First-principles data

RPBE predicts that BaCu4Ag (space group Cmmm, No. 65) (compare: mixture) has a V_0 (RPBE) of 19.29 A^3/atom and a ΔE_f (RPBE) of -0.033 eV per atom.

RPBE gives lead hafnate (PbHfO3) (space group Pbam, No. 55) (compare: mixture) a V_0 (RPBE) of 14.90 A^3/atom and a ΔE_f (RPBE) of -2.353 eV per atom. Measurements on it find a volume of 14.10 Å³/atom (100 K, diffraction).

RPBE gives ordered MoGe0.75Si1.25 (space group P4/nmm, No. 129) (compare: mixture) a V_0 (RPBE) of 14.45 A^3/atom and a ΔE_f (RPBE) of -0.314 eV per atom.

RPBE predicts that RbBe2ScAl6V2O18 (space group R-3m) (compare: mixture) has a V_0 (RPBE) of 12.33 A^3/atom and a ΔE_f (RPBE) of -2.651 eV per atom.

RPBE gives CaC2-type yttrium dicarbide (compare: mixture) a V_0 (RPBE) of 14.33 A^3/atom and a ΔE_f (RPBE) of -0.192 eV per atom. Experiment gives it a volume of 13.95 Å³/atom (diffraction) and a formation enthalpy of -26 kcal/mol (298.15 K).

RPBE predicts that Ba3Nb8HO13 (space group Cmmm, No. 65) (compare: mixture) has a V_0 (RPBE) of 13.85 A^3/atom and a ΔE_f (RPBE) of -2.194 eV per atom.

RPBE predicts that copper(II) selenide (CuSe) (space group P6_3mc, No. 186) (compare: structure) has a V_0 (RPBE) of 21.60 A^3/atom and a ΔE_f (RPBE) of -0.076 eV per atom. In the lab, CuSe (P63/mmc) shows a volume of 19.31 Å³/atom (diffraction) and a formation enthalpy of -39.6 kJ/mol, or -0.205 eV per atom (at 298 K, by calorimetry).

RPBE predicts that Y5Cu4Sb3 (space group P-3m1, No. 164) (compare: mixture) has a V_0 (RPBE) of 24.93 A^3/atom and a ΔE_f (RPBE) of -0.679 eV per atom.

RPBE gives CsTa3Si6N12 (space group P-62m) (compare: mixture) a V_0 (RPBE) of 13.69 A^3/atom, a ΔE_f (RPBE) of -0.861 eV per atom and a largest atomic magnetic moment calculated with the RPBE functional of 0.00 μ_B.

RPBE predicts that Y2Hf3Te2 (space group I4/mmm, No. 139) (compare: mixture) has a V_0 (RPBE) of 26.45 A^3/atom and a ΔE_f (RPBE) of -0.677 eV per atom.

RPBE gives BeAl4B2O10 (space group P2_1/c, No. 14) (compare: mixture) a V_0 (RPBE) of 8.27 A^3/atom and a ΔE_f (RPBE) of -2.559 eV per atom.

RPBE gives nickel triphosphide (NiP3) (space group Im-3, No. 204) (compare: mixture) a V_0 (RPBE) of 15.37 A^3/atom and a ΔE_f (RPBE) of -0.270 eV per atom. In the lab, it shows a volume of 14.92 Å³/atom (diffraction) and a formation enthalpy of -157.8 kJ/mol (298 K, relative to white phosphorus).

RPBE predicts that bismuth sulfoiodide (BiSI) (space group P-3m1, No. 164) (compare: structure) has a V_0 (RPBE) of 44.42 A^3/atom and a ΔE_f (RPBE) of -0.392 eV per atom. Measurements on BiSI (Pnma) find a volume of 29.62 Å³/atom (diffraction) and a formation enthalpy of -116.3 kJ/mol, or -0.4018 eV/atom (powder, 298 K, decomposition pressure measurements).

RPBE gives TaMo7Ge4Si12 (space group P4/mmm, No. 123) (compare: mixture) a V_0 (RPBE) of 14.35 A^3/atom and a ΔE_f (RPBE) of -0.361 eV per atom.

RPBE gives Sc18Hf4Zn41 (space group P3, No. 143) (compare: mixture) a V_0 (RPBE) of 18.22 A^3/atom and a ΔE_f (RPBE) of -0.309 eV per atom.

RPBE predicts that Lu2InSi2 (space group P4/mbm, No. 127) (compare: mixture) has a V_0 (RPBE) of 21.19 A^3/atom and a ΔE_f (RPBE) of -0.541 eV per atom.